Task: estimate the PBEsol result for tetragonal SrNiCoSn2 (P4/nmm) (biaxial ε_∥ = -0.5%, (001) plane).
Answer: mean atomic volume 20.1 Å3/atom

Task: estimate the PET-OMat-S (machine-learned potential) result for trigonal Mn2Rh3Sb (P-3m1) (biaxial ε_∥ = -1.5%, (0001) plane).
Answer: mean atomic volume 14.9 Å3/atom

Task: estimate the BEEF-vdW result for YCuGa (C2/m).
Answer: mean atomic volume 19.4 Å3/atom

Task: estimate the GFN1-xTB (tight binding) result for cubic indium nitride (P = 5 GPa).
Answer: mean atomic volume 16.4 Å3/atom
Measurements on InN (P63mc) at ambient pressure find a volume of 15.39 Å³/atom (diffraction).

Task: estimate the WC result for tetragonal Sr2SnGeP4 (I-4).
Answer: mean atomic volume 25.2 Å3/atom

Q: What does rVV10 give for orthorhombic CClN (Pmmn) (P = 4.5 GPa)?
A: The mean atomic volume is 15.4 Å3/atom.
Experimentally, CClN (Pmmn) at ambient pressure has a volume of 21.63 Å³/atom (diffraction).

Task: estimate the r2SCAN result for monoclinic Nb2PdS4 (C2/m).
Answer: mean atomic volume 17.7 Å3/atom

Q: What does SevenNet-l3i5 (machine-learned potential) give for hexagonal Sr9Te2SeC9 (P-62m)?
A: The mean atomic volume is 24.1 Å3/atom.

Q: What does PET-MAD-S 1.6+D3(BJ) (machine-learned potential) give for rhombohedral potassium hexaiodotellurate (R-3)?
A: The mean atomic volume is 41.7 Å3/atom.

Task: estimate the PBEsol result for Pt2Al (Pnma).
Answer: mean atomic volume 14.4 Å3/atom

Task: estimate the PET-OMat-S (machine-learned potential) result for NaLiNb2Se4 (P-3m1).
Answer: mean atomic volume 19.7 Å3/atom

Task: estimate the PBEsol result for Rh4AuMg3 (I41/amd) (at 2.5 GPa).
Answer: mean atomic volume 14.5 Å3/atom